PBE+D3(BJ) run on MoWS3Se (space group Cm), -1% biaxial strain in the (100) plane finished: lattice constant a = 25.20 Å, lattice constant b = 3.151 Å, lattice constant c = 5.458 Å, density = 7.142 g/cm³, mean distance to the nearest neighbour = 2.417 Å, shortest distance from W to its first shell of neighbours = 2.389 Å
PET-MAD-S 1.6+D3(BJ) (machine-learned potential) run on ordered WS0.5Se1.5 (space group P3m1), +1.5% biaxial strain in the (0001) plane finished: energy relative to the unstrained cell = 7.041 meV/atom, mean in-plane stress, positive in tension = 3.663 GPa
MACE-MPA-0 (machine-learned potential) run on Fe3Si (space group Pm-3m) finished: shear modulus (Hill average) = 57.97 GPa, Young's modulus (Hill average) = 156.4 GPa, elastic constant C11 = 189.5 GPa, elastic constant C12 = 164.1 GPa, elastic constant C44 = 138.2 GPa, Poisson's ratio (Hill average) = 0.349; vs experimental value: Fe3Si (Fm-3m): shear modulus = 88 GPa (experimental value quoted from Rausch and Kayser), Young's modulus = 203.07 GPa
LDA run on NiCoRu2 (space group P-6m2), on the lattice of Ru2PtNi finished: magnetic moment = 0.2 μB per atom